With PET-OMat-S (machine-learned potential), we obtain for BaB2O4 in R3c (uniaxial [0001] strain of -1%) a volume of 14.3 Å^3/atom. In experiments on unstrained BaB2O4 (R3c), the volume is 13.88 Å³/atom (223 K, diffraction).
With HSE06, we obtain for NiAs-type MgTe in P63/mmc (+3% biaxial strain parallel to (0001)) an out-of-plane strain normal to (0001) of -1.678 %.
With r2SCAN, we obtain for K2TeCl4Br2 in I4/mmm a calculated E_g of 2.35 eV.
Calculations on Hf2VS2Se4 in P-3m1 (uniaxial [0001] strain of -1.6%) with rVV10 yield a volume of 22.9 Å^3/atom.
With HSE12, we obtain for NiSe2 in C2/m (+3.6% biaxial strain parallel to (001)) an electronic DOS in a window of about ±0.2 eV centered on the Fermi energy of 0.284 states/eV per atom.
With r2SCAN+rVV10, we obtain for SnClI in Pnma a calculated E_g of 2.72 eV.
With PBEsol+SOC, we obtain for Ti3FeS6 in R-3 an electronic DOS in a window of about ±0.2 eV centered on the Fermi energy of 0.497 states/eV per atom.
Calculations on PtAu3Pd3Al in C2/c with PET-OMat-S (machine-learned potential) yield a ΔH_f of -0.31 eV/atom.
Calculations on InGaAs2 in P3m1 with optB88-vdW yield a ΔH_f of -0.26 eV/atom.
With r2SCAN+SOC, we obtain for Y5O7 in C2/m (uniaxial [010] strain of +4.5%) a calculated E_g of 0.00 eV.
Calculations on TaIn2 in P6222 with PET-MAD-S 1.6 (machine-learned potential) yield a volume of 20.6 Å^3/atom.
Calculations on SrZrP2O8 in P-3m1 with r2SCAN yield a calculated E_g^dir of 4.385 eV.
With r2SCAN, we obtain for CdIn4P4S in R3m (-1% biaxial strain parallel to (0001)) a volume of 25.4 Å^3/atom.
With r2SCAN, we obtain for Co3N in P6322 ((11-20) biaxial strain, ε_∥ = -1.5%, ε_⊥ = 0) (remark: doubtful) a strain energy per atom of 7.106 meV per atom and a half-trace of the in-plane stress tensor (compression negative) of -8.249 GPa.
With r2SCAN, we obtain for FeSb2O6 in P-31m a calculated E_g of 0.00 eV.
With PBEsol, we obtain for NiGeO2 in P1 (remark: doubtful: the gap is so narrow that the bands may be crossed or inverted) a calculated E_g^dir of 0.240 eV.